Q: What does HSE06+D3 give for HP1-SiS2?
A: The V/N is 23.9 A^3/atom.
As measured, SiS2 (I-42d) has a volume of 21.34 Å³/atom (diffraction).

Task: estimate the r2SCAN result for YNiP2 (I-4m2).
Answer: V/N 16.6 A^3/atom

Task: estimate the r2SCAN result for Pd3Zn (I4/mmm).
Answer: V/N 14.5 A^3/atom

Task: estimate the MACE-MPA-0 (machine-learned potential) result for Si5C2Ge3 (R3m) (at 4 GPa) (remark: doubtful: it relaxed to a cell whose proportions differ from the given one's by over 8%).
Answer: V/N 15.8 A^3/atom